First-principles data

compound; symmetry; case; lab value; method; remark; result
TlPrTe2 (10-14) surface; R-3m; terminated by Te over TlPr, from the bulk band edges; -; HSE; 4f levels left out; electron affinity 3.23 eV
ordered Hf0.5Zr0.5O2; P21; H_{O} defect, site 2a at 0.43 0.14 0.37; -; HSE; further charges may be stable; "transition level above valence band (+1/-1) 4.96 eV; transition level below conduction band (+1/-1) 0.78 eV"
BaMg2FeH8; P-3m1; (10-11) surface, ending in half a plane of Ba over 2 H, from the bulk band edges; -; r²SCAN; -; ionization energy 2.81 eV
beta-MoSi2; -; P_{Si} defect, in the growth that favours it most; -; r2SCAN with HSE06 band edges; -; formation energy with Fermi level in mid gap 1.15 eV
C28H22CuN8O6 (010) surface; P-1; terminated by half a plane of H over H, from the bulk band edges; -; r2SCAN+rVV10; -; ionization energy 5.25 eV
Sr2Nb2O7; Cmc21; -; volume = 13.58 Å³/atom (diffraction); r²SCAN; -; volume 13.9 Å³/atom
Ta2O3(TeO3)2; P21/c; V_{Te} defect, site 4e at 0.13 0.64 0.82, in the growth that favours it most; -; r2SCAN with HSE06 band edges; -; formation energy with Fermi level in mid gap 4.39 eV
Pa3Rh3Sb4; I-43d; V_{Sb} defect, in the growth that favours it most; -; r2SCAN with HSE06 band edges; -; formation energy with Fermi level in mid gap 2.38 eV
Cu6NbVTe8; P-42m; W_{Nb} defect; -; HSE; further charges may be stable; "transition level above valence band (+1/0) 0.58 eV; transition level below conduction band (+1/0) 0.77 eV"
Sr3Rh4Sn13; Pm-3n; Sn and Sr on each other's sites, charge: 0; -; r²SCAN; -; energy to exchange two nearby atoms 1.00 eV
Tl2SiS3; P-1; self-trapped hole (STH); -; r2SCAN+rVV10; -; "trapping energy 0.06 eV; level above valence band 0.73 eV; distortion energy 0.67 eV"
ferroelectric orthorhombic HfO2; -; nearest-neighbor Y_{Hf}–F_{O} pair; -; PBE0; -; transition level above valence band (+1/0) 0.81 eV
tetragonal NaBH4; P42/nmc; V_{Na} defect, in equilibrium with the phases into which the crystal would decompose; -; r2SCAN with HSE06 band edges; further charges may be stable; "formation energy with Fermi level at valence band top (charge +1) 0.77 eV; formation energy with Fermi level at valence band top (charge -1) 6.17 eV"
antifluorite Mg2C (110) surface; -; terminated by Mg2C over Mg2C; -; r²SCAN; -; surface energy 1.50 J/m2
monoclinic As2Se3; -; F_{Se} defect, site 4e at 0.13 0.62 0.6; -; DD-RSH-CAM; -; emission width at 300 K (hole capture at charge 0) 0.41 eV
KNdW2O8 (010) surface; C2/m; terminated by Nd over 2 O and W, from the bulk band edges; -; HSE; 4f levels left out; electron affinity 0.93 eV
Al11O15N (1-10) surface; P1; terminated by half a plane of Al over Al3O7N and, on the other side, terminated by half a plane of Al over Al4O8; -; r²SCAN; -; "mean surface energy 1.83 J/m²; mean tensile surface stress averaged over directions 0.9 N/m"
Y2WO6; P212121; Cl_{O} defect, site 4a at 0.18 0.64 0.82; -; HSE; -; "transition level above valence band (+1/0) 3.79 eV; transition level below conduction band (+1/0) 1.20 eV"
LaPdIn4 (010) surface; Cmcm; terminated by half a plane of In over In; -; r²SCAN; -; work function 4.09 eV
hexagonal TaSi2 (10-10) surface; -; terminated by half a plane of Ta over 2 Si; -; r²SCAN; -; tensile surface stress averaged over directions 1.0 N/m
Y2Pt2In (100) surface; P4/mbm; terminated by half a plane of In over Pt; -; r²SCAN; -; outer atoms move out from slab middle (In) -0.22 Å
Mg3Al14O24; Cm; V_{O} defect, site 2a at 0.27 0 0.63; -; r2SCAN with HSE06 band edges; further charges may be stable; "transition level above valence band (+2/+1) 2.89 eV; transition level below conduction band (+2/+1) 3.54 eV; transition level above valence band (+1/0) 3.81 eV; transition level below conduction band (+1/0) 2.63 eV"
Mn2TaS6 (10-1) surface; C2/m; terminated by 2 S over 4 S; -; r2SCAN+rVV10; -; work function 5.55 eV
pyrite-type MgTe2; Pa-3; V_{Te} defect, in the growth that favours it most; -; r2SCAN+rVV10 with HSE06 band edges; -; "formation energy with Fermi level at valence band top (charge 0) 1.28 eV; formation energy with Fermi level at valence band top (charge -2) 5.17 eV"
Ba2CaOsO6; Fm-3m; (111) surface, ending in Ba over 3 O; -; r²SCAN; -; work function 3.32 eV
ordered TiGe0.25Si0.75; P21/m; single palladium impurity atom; -; r²SCAN; it replaces Ti; "heat of solution at saturation 1.61 eV; change of volume 1.7 Å³ per solute atom"
h-BN; P63/mmc; V_{B} defect; -; r2SCAN+rVV10 with HSE06 band edges; The perfect crystal gains by a distortion that a defect or a carrier set off in another calculation, so it is probably unstable at 0 K, and these numbers are for the undistorted form; "transition level above valence band (+2/+1) 0.19 eV; transition level below conduction band (+2/+1) 4.68 eV; transition level above valence band (+1/0) 1.38 eV; transition level below conduction band (+1/0) 3.50 eV; transition level above valence band (0/-1) 1.62 eV; transition level below conduction band (0/-1) 3.25 eV"
chalcopyrite MgSnAs2 (101) surface; I-42d; terminated by half a plane of As over Mg, As and Sn; -; r2SCAN+rVV10; -; tensile surface stress averaged over directions 1.9 N/m
Zr10Ga6N; P-31m; (10-10) surface, ending in 2 Ga over 2 Zr; -; r²SCAN; -; work function 4.59 eV
ordered Ga0.75Al0.25N; Pm; V_{Ga} defect, site 1a at 0.5 0 0.67; -; r2SCAN with HSE06 band edges; -; "unpaired electrons (charge +3) 0.00; unpaired electrons (charge +1) 0.00; unpaired electrons (charge 0) 3; unpaired electrons (charge -1) 2; unpaired electrons (charge -2) 1; unpaired electrons (charge -3) 0.00"
PrMn2Si2; I4/mmm; (001) surface, ending in half a plane of Pr over Si; -; r²SCAN; -; surface energy 1.56 J/m2
BaCaGeS4 (001) surface; P21/m; terminated by Ba over S, from the bulk band edges; -; HSE; -; ionization energy 3.91 eV